Calculated properties

According to PET-MAD-S 1.6 (machine-learned potential), rhombohedral HgHfF6 in R-3, No. 148 (remark: doubtful: it relaxed to a cell whose proportions differ from the given one's by over 8%) has a G_H of 8.80 GPa, a VRH Young's modulus of 20.96 GPa, an elastic modulus C11 of 21.26 GPa, an elastic modulus C12 of -3.14 GPa, an elastic modulus C13 of 12.37 GPa and an elastic modulus C33 of 40.51 GPa.
According to mBEEF, tetragonal NiCoS2 in P-4m2, No. 115 (uniaxial [100] strain of +1%) has a DOS within ~0.4 eV of E_F of 0.673 states/eV per atom, an electron spin polarization in an energy window around E_F of 7.72 % and a maximum local spin moment of 1.961 Bohr magnetons.
According to PET-MAD-S 1.6 (machine-learned potential), rhombohedral Pb4MgS5 in R-3m, No. 166 (under 2 GPa pressure) (remark: without LO-TO splitting) has an ω_max(Γ) of 311 cm^-1.
According to HSE06, tetragonal BeAg2SnS4 in I-42m, No. 121 has a calculated band gap of 1.5 eV.
At the HSE06 level, tetragonal La2CaAl in P4mm, No. 99 shows a calculated band gap of 0.0 eV.
At the HSE06 level, LaPdAuAg in R3m shows a formation energy from the elements of -0.6 eV/atom.
According to r2SCAN, cubic Zr6PtIn in Pm-3, No. 200 has a cell volume per atom of 21 Å^3/atom.
At the HSE06 level, orthorhombic LuTaN2O in Pmc2_1, No. 26 shows a calculated minimum direct energy gap of 3.120 eV and a directional harmonic mean hole mass ⟨1/m_h*⟩⁻¹ of 0.647 m0.
At the PBEsol level, BN in F-43m (+1% biaxial strain in the (111) plane, other dimensions held) shows an energy relative to the unstrained structure of 3.741 meV atom⁻¹ and an average of the two in-plane principal stresses (tension taken as positive) of 10.25 GPa.
According to HSE06, Y4Hg3Zn in P4/mmm (at 8 GPa) has a calculated band gap of 0.0 eV.
At the HISS level, orthorhombic IrB in Immm, No. 71 shows a DOS within ~0.2 eV of E_F of 0.251 states/eV per atom and an avg. Fermi velocity v_F of 6.948 10⁵ m/s.
According to HSE06, LuIrCoIn in Imm2 has a DOS within ~0.4 eV of E_F of 0.281 states/eV per atom.
According to r2SCAN, tetragonal Ca10CuAg in I4/mmm, No. 139 (ε_biax = -1.2% in the (110) plane) has a cell volume per atom of 36 Å^3/atom.
At the r²SCAN+D3(BJ) level, trigonal ordered In0.25Ga0.75P in P3m1, No. 156 (ε_biax = -3.6% in the (10-10) plane) (remark: doubtful) shows a total (electronic + ionic) dielectric constant of 11.
According to r2SCAN, monoclinic Ac2Lu2Te5S in Cm, No. 8 (under biaxial strain of -2.4% in the (010) plane, other dimensions fixed) (remark: without LO-TO splitting) has an ω_max(Γ) of 223 cm^-1.
At the r2SCAN level, Sc3TiIn4 in I4/mmm (remark: doubtful: two programs disagree under PBEsol) shows a maximum local spin moment of 1.414 Bohr magnetons.
At the r2SCAN level, monoclinic ZnCdSn3O8 in Cm, No. 8 (remark: doubtful) shows a directional harmonic mean hole mass ⟨1/m_h*⟩⁻¹ of 2.261 m0.
According to HSE06, tetragonal MgBe2ZnS4 in P-42m, No. 111 (ε_biax = +2% in the (001) plane) has a calculated minimum direct energy gap of 4.202 eV, an energy relative to the unstrained structure of 4.787 meV atom⁻¹ and an average of the two in-plane principal stresses (tension taken as positive) of 2.130 GPa.
At the PET-OMat-S (machine-learned potential) level, tetragonal Ir5CuAl4 in P4/mmm, No. 123 shows a G_H of 115.0 GPa, a VRH Young's modulus of 294.4 GPa, an elastic modulus C11 of 360.7 GPa, an elastic modulus C12 of 159.5 GPa, an elastic modulus C13 of 154.4 GPa and an elastic modulus C33 of 350.3 GPa.
At the EAM (force field) level, Pd8CuAu in Cmmm shows a cell volume per atom of 15 Å^3/atom.
At the r²SCAN+rVV10 level, PdPt2Se6 in R-3 shows a calculated band gap of 0.0 eV.
At the r²SCAN+D4 level, BaAu3Si in Pm-3m (remark: doubtful: it includes the strain energy of another functional's geometry) shows a formation energy from the elements of -0.5 eV/atom.
According to HSE06, YSc2In3Te4S2 in C2 has a CBM effective mass of 0.81 m0.
At the PET-MAD-S 1.6 (machine-learned potential) level, orthorhombic Al4PAs2Sb in Pmm2, No. 25 shows a formation energy from the elements of -0.5 eV/atom.
At the GW (G0W0 from r²SCAN) level, hexagonal SrTe in P6_3/mmc, No. 194 (uniaxial [11-20] strain of +1.2%) shows a calculated minimum direct energy gap of 3.538 eV. Experimentally, unstrained SrTe (Fm-3m) has a smallest direct gap of 3.6 eV (optical spectroscopy).
According to PBEsol, BaSr5Si2O10 in Fmm2 (-3.6% biaxial strain in the (001) plane, other dimensions held) has a total (electronic + ionic) dielectric constant of 17.
At the PBEsol level, tetragonal Pt2AgGa in I4/mmm, No. 139 shows a DOS within ~0.2 eV of E_F of 0.264 states/eV per atom and an avg. Fermi velocity v_F of 9.797 10⁵ m/s.
According to PET-OMat-S (machine-learned potential), cubic LiTaIrAl in F-43m, No. 216 has an incompressibility of 178 GPa.
According to r²SCAN+D3(BJ), rhombohedral Ag3TeF in R3, No. 146 (remark: doubtful: it includes the strain energy of another functional's geometry) has a formation energy from the elements of -0.5 eV/atom.
At the PBEsol level, orthorhombic Hf2N2S in Immm, No. 71 (uniaxial [010] strain of -2.4%) shows a cell volume per atom of 16 Å^3/atom.
At the SCAN+rVV10 level, monoclinic Cs3RbK2Au3Cl3 in Cm, No. 8 shows a cell volume per atom of 39 Å^3/atom.
At the M06-SX level, cubic MgYPdAu in F-43m, No. 216 shows a DOS within ~0.2 eV of E_F of 0.515 states/eV per atom and an avg. Fermi velocity v_F of 8.388 10⁵ m/s.